DFT results

We ran DFT-PBE on Fe<sub>2</sub>AlB<sub>2</sub> MAB phase (+0.8% (001) biaxial strain) and found that its unit-cell parameter a is 2.938 Å, its unit-cell parameter b is 11.11 Å, its c-axis lattice parameter is 2.834 Å, its ρ is 5.754 g/cm³, its average nearest-neighbor distance ⟨d<sub>NN</sub>⟩ is 2.021 Å and its min. Al–1NN distance is 2.296 Å. Measurements on Fe2AlB2 (orthorhombic Fe2AlB2 type, Cmmm) find a = 2.926, b = 11.025, c = 2.871 Å (300 K, X-ray powder diffraction, on the paper's own axes).